Simulation summary

PET-OMat-S+D3(BJ) (machine-learned potential) run on bismuth rhodium bromide BiRhBr6 (C2), 2D sheet, 1 layer finished: E_form = -0.78 eV/atom
SevenNet-0 (machine-learned potential) run on zirconium nickel germanide ZrNiGe (P4/nmm) finished: volume = 15.9 A^3/atom
GAM run on Au-Ag-In compound Au6AgIn2 (P4_2/mnm), (100) surface, 17.8 Å film (remark: doubtful: it includes the strain energy of another functional's geometry) finished: specific surface energy = 0.76 J/m²
DFT (LDA) run on scandium phosphide Sc3P (Pnma), neutral scandium monovacancy (14-fold site), 32-atom cell, Sc-rich (remark: doubtful: it includes the strain energy of another functional's geometry) finished: energy of formation = 2.81 eV
DFT (r2SCAN) run on strontium iridium silicide SrIrSi (P2_13), (001) surface, 12.9 Å film finished: work function = 2.84 eV
DFT-PBEsol run on Ir-Cu-Al compound IrCu2Al9 (P4/mmm), neutral copper monovacancy, 48-atom cell finished: DOS near EF (about ±0.4 eV) = 0.339 states/eV per atom
r2SCAN+SOC run on W-Cu-Al compound WCu4Al3 (P4/mmm), (110) surface, 9.7 Å film (remark: doubtful) finished: DOS near EF (about ±0.2 eV) = 0.254 states/eV per atom
r2SCAN+rVV10 run on Hg3CdSTe3 (Amm2), substitutional zinc on the cadmium site, 1 in 4 finished: substitution energy = 0.17 eV
DFT (r2SCAN) run on Mg4SiGe3P2As6 (P1) finished: E_form = -0.39 eV/atom
DFT-PBEsol run on In8P5Sb3 (P1), substitutional selenium on the antimony site (site 1 of 3), 1 in 6 (remark: doubtful: it relaxed to a cell whose proportions differ from the given one's by over 8%) finished: substitution energy = -0.51 eV
DFT (LDA) run on scandium silver arsenide ScAgAs2, film, in (101) orientation,, about 11 Å thick (on the ordered crystal's own axes), with Pd for the outermost Ag finished: work function = 4.04 eV
DFT-PBEsol run on Mg-In-Zn-Sn compound MgIn2ZnSn2 (Ibam) finished: theoretical band gap = 0.00 eV
DFT-PBEsol run on MoGeSi(110) slab (P4/mmm), 6.9 Å film finished: DOS near EF (about ±0.2 eV) = 0.744 states/eV per atom
DFT (r2SCAN) run on Sc2YGa2InN6 (Amm2) finished: mass per unit volume = 5.278 g/cm³, average nearest-neighbor distance = 2.067 Å, cell length a = 4.654 Å, lattice constant b = 3.658 Å, length of lattice vector c = 19.11 Å, avg. distance from Sc to its 5 NNs = 2.182 Å
vdW-DF2 run on cobalt hafnium silicide Co2HfSi2 (I4/mmm), substitutional copper on the cobalt site, 1 in 10 finished: DOS near EF (about ±0.4 eV) = 0.647 states/eV per atom
hybrid DFT (HSE06) run on lanthanum iodide La2I5 (P2_1/m), (110) surface, 7.7 Å film (remark: doubtful: this k-mesh is coarse for a metal) finished: electron affinity = 3.73 eV
PET-OMat-S (machine-learned potential) run on Pd-Zn-In compound Pd8ZnIn2 (C2/m), (110) surface, 11.7 Å film finished: specific surface energy = 1.33 J/m²
PET-OMat-S (machine-learned potential) run on Y-Ag-Al compound Y3Ag2Al (P-3m1) (remark: without LO-TO splitting) finished: ω_max(Γ) = 233 cm^-1
r2SCANh run on CdMgSSe (Cm), neutral native cadmium interstitial, 36-atom cell finished: theoretical HOMO-LUMO energy gap ΔEHL = 1.392 eV
DFT (r2SCAN) run on lanthanum lead tin oxide La2PbSnO6 (R3) finished: volume = 16.2 A^3/atom
evGW0@r2SCAN run on TeSe2 (C2), 2D sheet, 2 layers finished: theoretical band gap = 2.77 eV
hybrid DFT (HSE06) run on Y-Cu-Ga compound YCu3Ga2 (P6/mmm) finished: DOS near EF (about ±0.4 eV) = 0.380 states/eV per atom
r2SCAN+D3(BJ) run on chalcopyrite MgSiP2 (I-42d), Ga substituting for Mg, 1 in 16 finished: theoretical max. energy gap near EF = 1.510 eV, theoretical HOMO-LUMO energy gap ΔEHL = 0.000 eV; vs lab value: undoped MgSiP2 (chalcopyrite, I-42d): band gap 2.34 eV (UV-vis-NIR transmittance)
DFT (r2SCAN) run on Al2Ni2Co2Zr2LuY (Pmm2) finished: mass per unit volume = 7.232 g/cm³, average nearest-neighbor distance = 2.549 Å, cell length a = 4.095 Å, lattice constant b = 5.273 Å, length of lattice vector c = 7.822 Å, avg. distance from Y to its 15 NNs = 3.096 Å